DFT results

We ran r2SCAN meta-GGA on Zr<sub>3</sub>MoSi<sub>4</sub> (Pm) (same cell size and shape as Ti<sub>3</sub>MoSi<sub>4</sub>) and found that its density of states within about 0.2 eV of the Fermi level is 0.433 states/eV per atom.

When GeF<sub>2</sub> (P2<sub>1</sub>2<sub>1</sub>2<sub>1</sub>) ((100) plane strained biaxially by +1%) is calculated with rev-vdW-DF2, the lattice constant a is 4.515 Å, the lattice constant b is 5.245 Å, the lattice constant c is 8.037 Å, the density is 3.861 g/cm³, the mean distance to the nearest neighbour is 1.906 Å and the shortest distance from F to its first shell of neighbours is 1.898 Å. Experiment gives GeF2 (P212121) a = 4.682, b = 5.158, c = 8.312 Å (diffraction, on the paper's own axes). Experiment gives unstrained GeF2 (orthorhombic, P212121) a density of 3.64 g/cm³ (298 K).

When a sheet of MoSe<sub>2</sub> (same cell size and shape as MoS<sub>2</sub>) is calculated with DFT (PBEsol), the computed band gap is 1.38 eV.

We ran DFT (PBEsol) on low-temperature Ni<sub>3</sub>Sn<sub>2</sub> ((001) plane strained biaxially by -2%) and found that its volume is 14.3 Å³ per atom.

We ran DFT-LDA on SnHfSiO<sub>6</sub> (P2) (ε_[010] = +1.5%, uniaxial) (remark: doubtful) and found that its hole mass (harmonic mean over directions) is 2.748 m_e.

When fluorite TiO2 (Fm-3m) is calculated with DFT (PBE), the computed smallest direct gap is 1.863 eV. In the lab, TiO2 (anatase, I41/amd) shows a smallest direct gap of 3.5 eV.

We ran r2SCANh on TiSiO<sub>4</sub> (F-43m) (initial space group F-43m) and found that its computed band gap is 5.49 eV.

We ran SCAN on YHfCoNi (Pmc2<sub>1</sub>) (ε_[100] = +0.8%, uniaxial) and found that its density of states within about 0.2 eV of the Fermi level is 0.723 states/eV per atom.

We ran DFT-LDA on CoVSi<sub>2</sub> (P4/mmm) and found that its density of states within about 0.2 eV of the Fermi level is 0.875 states/eV per atom and its mean Fermi velocity is 1.962 10⁵ m/s.

We ran PET-OMAD-S (machine-learned potential) on PbHgSeTe (R3m) and found that its volume is 36.9 Å³ per atom.

We ran DFT (PBEsol) on a sheet of GaSe (same cell size and shape as GaTe) and found that its mean electron effective mass is 0.13 electron masses.

When Ge<sub>2</sub>O<sub>3</sub>H<sub>2</sub> (R-3) (+1.5% shear deformation between [11-20] and [1-100]) is calculated with HSE06@PBE, the computed band gap is 6.05 eV.

When GeSi<sub>11</sub> (P3m1) is calculated with r2SCAN meta-GGA, the computed band gap is 0.73 eV.

We ran DFT (PBEsol) on hexagonal Rb<sub>3</sub>Sb (ε_[1-100] = -4.5%, uniaxial) and found that its mean transverse strain is 1.332 %.

When LaAl<sub>4</sub> (I4/mmm) (same cell size and shape as SrAl<sub>4</sub>) is calculated with PBE+D3(BJ), the density of states within about 0.2 eV of the Fermi level is 0.516 states/eV per atom.

We ran HSE06@PBE on a sheet of Bi3Sb3SeS2Te6 (-0.8% biaxial strain in its plane) (remark: doubtful) and found that its electron affinity is 3.65 eV.

When GeSi<sub>2</sub>N<sub>4</sub> (Cc) (ε_[100] = +0.8%, uniaxial) is calculated with GFN1-xTB (tight binding), the energy relative to the unstrained cell is 0.365 meV/atom and the uniaxial stress, positive in tension is 1.343 GPa.

When Ga<sub>3</sub>AlO<sub>6</sub> (Cm) ((010) plane strained biaxially by -1.5%) is calculated with MACE-MPA-0+D3(BJ) (machine-learned potential), the volume is 10.1 Å³ per atom.

We ran DFT (PBEsol) on HgInGaSe<sub>4</sub> (Aem2) (under an applied pressure of 0.5 GPa) and found that its lattice constant a is 8.035 Å, its lattice constant b is 7.952 Å, its lattice constant c is 11.46 Å, its density is 6.362 g/cm³, its mean distance to the nearest neighbour is 2.490 Å and its shortest distance from Se to its first shell of neighbours is 2.400 Å.

We ran DFT (PBE) on GeSiCSn (P3m1) (under an applied pressure of 4 GPa) (remark: doubtful: the average over energy may be far from the value at the Fermi level itself, and can even change the other way) and found that its density of states within about 0.4 eV of the Fermi level is 0.193 states/eV per atom.

When Mg<sub>2</sub>CaHgO<sub>4</sub> (R3m) (under an applied pressure of 5 GPa) is calculated with vdW-DF, the hole mass (harmonic mean over directions) is 1.564 m_e.

We ran DFT (PBE) on CeNO<sub>4</sub> (Cmcm) and found that its lattice constant a is 5.286 Å, its lattice constant b is 9.153 Å, its lattice constant c is 8.443 Å, its density is 3.547 g/cm³, its mean distance to the nearest neighbour is 1.567 Å and its shortest distance from N to its first shell of neighbours is 1.295 Å.

When InSb (Fm-3m) (on the lattice of InAs) is calculated with r2SCAN meta-GGA, the mean distance to the nearest neighbour is 2.841 Å and the mean distance from the Sb site to its 6 nearest neighbours is 2.841 Å.

When B2 CoFe (Pm-3m) is calculated with LAK, the volume is 12.1 Å³ per atom. In the lab, it shows a volume of 11.66 Å³/atom (diffraction).